Computed values

r²SCAN gives As4 B2 Ga3 Sb1 (R3m) (remark: without LO-TO splitting) an ω_max(Γ) of 640 1/cm.
GGA-PBEsol gives SnHfO3 (R3m) (-4.5% biaxial strain in the (0001) plane) a volume per atom of 13.5 Å³ per atom.
HSE predicts that MoIr2Si2 (P-3m1) has a heat of formation of -0.41 eV per atom.
rev-vdW-DF2 predicts that As4 Ge3 (P4̄3m) has a volume per atom of 24.1 Å³ per atom.
GGA-PBEsol predicts that Li2Be2PAs (P4mm) has an ε_s of 15.1.
r²SCAN gives BaMnGe (P4/nmm) (-3% biaxial strain in the (100) plane) a net spin moment of 1.34 μB per atom.
r²SCAN gives C1 Hf6 N1 O1 (P312) (ε_[11̄00] = -1.5%, uniaxial) a mean density of states in a window of roughly ±0.2 eV centred on E_F of 0.603 states/eV per atom, a ΔE vs. the undeformed cell of 3.130 meV/atom and a σ (uniaxial, tension positive) of -4.231 GPa.
r²SCAN predicts that Be2 Ge1 P3 Sb1 Si1 (P1) has a volume per atom of 18.8 Å³ per atom.
r²SCAN predicts that As1 Ga2 In1 P2 (I4̄m2) has a volume per atom of 22.8 Å³ per atom.
PET-OMat-S (machine-learned potential) predicts that SbGa2Al3As6 (P3m1) (remark: without LO-TO splitting) has an ω_max(Γ) of 350 1/cm.
rVV10 gives MnNiSe2 (P-4m2) a B_0 of 50 GPa.
In the lab, unstrained CuAlS2 (I-42d) shows a highest zone-centre phonon of 446 cm⁻¹ (single crystal, 300 K, Raman scattering). HISS gives chalcopyrite copper aluminum sulfide (I4̄2d) ((110) biaxial strain, ε = +1.5%) (remark: without LO-TO splitting) an ω_max(Γ) of 445 1/cm.
HSE gives CdZn4SeTe4 (R3m) (-2.4% biaxial strain in the (10-10) plane) a calculated E_g of 1.23 eV.
r²SCAN-L gives Hf2 N6 Ta1 Zr3 (R32) a mean density of states in a window of roughly ±0.4 eV centred on E_F of 0.308 states/eV per atom.
vdW-DF3-opt2 predicts that La1 P1 Pd1 (P6₃/mmc) has a lowest optical phonon frequency at Γ (imaginary shown as negative) of 62.73 1/cm.
r²SCAN predicts that B4 V1 Zr1 (P6/mmm) (superlattice with 1/1 periodicity) has a mass per unit volume of 5.709 g/cm^3, a nearest-neighbor distance averaged over all atoms of 1.992 angstrom, an a of 3.076 angstrom, a c-axis lattice parameter of 6.583 angstrom, an average distance between Zr and its 12 nearest neighbours of 2.527 angstrom and an average distance between V and its 12 nearest neighbours of 2.320 angstrom.
GGA-PBEsol gives Mo1 Si2 V3 (Cmmm) a mean density of states in a window of roughly ±0.2 eV centred on E_F of 0.921 states/eV per atom, a Hill-averaged shear modulus G_H of 74.05 GPa, a modulus of elasticity (Hill average) of 198.8 GPa, a Poisson's ratio ν_H in the Hill approximation of 0.342, a longitudinal wave velocity of the polycrystalline aggregate of 6.923 km/s and a polycrystalline transverse sound velocity of 3.392 km/s.
HSE predicts that F6 Ru1 V1 (R3̄) has a heat of formation of -2.62 eV per atom.
rev-vdW-DF2 predicts that D022 titanium trialuminide (I4/mmm) has a volume per atom of 15.9 Å³ per atom.
r²SCAN+D4 predicts that Ba4 Br1 I1 P2 (P2/m) has a lowest optical phonon frequency at Γ (imaginary shown as negative) of 49.03 1/cm, an average high-frequency dielectric constant of 5.154 and a zero-frequency electronic refractive index (directional average) of 2.270.
DFT-LDA gives Br4 Ca3 Pb1 Te2 (Pm) a CBM effective mass of 0.43 m0.
WC gives PdNiF6 (R-3) (+1.5% shear strain between [0001] and [11-20]) a highest spin moment of any atom of 1.563 μB, a ΔE vs. the undeformed cell of 0.474 meV/atom and a shearing stress of 0.897 GPa.
r²SCAN gives MgCN2 (R-3m) (at 4 GPa) a hole conductivity effective mass (directional harmonic mean) of 1.125 m0.
rVV10 gives I2 Pd1 Te1 (P2₁/m) a volume per atom of 31.7 Å³ per atom.